{"formula": "Ta2Si3C4Ge", "sg": "R3m", "case": "at 6 gigapascals", "xc": "r²SCAN", "density of states within about 0.2 eV of the Fermi energy [states/eV per atom]": 0.239}
{"formula": "Li2BeSiTe4", "sg": "I-4", "xc": "GGA-PBEsol", "bulk modulus [GPa]": 33}
{"formula": "yavapaiite-type ZrBaP2O8", "xc": "r2SCAN+D3(BJ)", "calculated band-gap energy [eV]": 5.0}
{"formula": "TlKS", "sg": "P3m1", "xc": "r²SCAN", "largest normal-mode wavenumber at the simulation cell's Brillouin-zone center [cm-1]": 227.8}
{"formula": "PbMgSSe", "sg": "C2/m", "xc": "r2SCAN+rVV10+SOC", "average volume per atom [Å³/atom]": 23}
{"formula": "cubic antiperovskite Sr3GeO", "sg": "Pm-3m", "xc": "SevenNet-0 (machine-learned potential)", "average volume per atom [Å³/atom]": 27, "measured": "Sr3GeO (Pnma): volume 25.73 Å³/atom (diffraction)"}
{"formula": "ordered Rb0.5Na0.5Br", "sg": "R-3m", "xc": "r²SCAN", "lowest Γ-point phonon frequency excluding acoustic modes (imaginary reported as negative) [cm-1]": 70.51, "average high-frequency dielectric constant": 2.581, "polarization-averaged long-wavelength refractive index": 1.607, "refractive index difference ne − no": 0.012}
{"formula": "Ti5WAu2", "sg": "P-4m2", "xc": "PET-OMat-S (machine-learned potential)", "remark": "without LO-TO splitting", "highest optical phonon frequency at Γ [cm-1]": 320}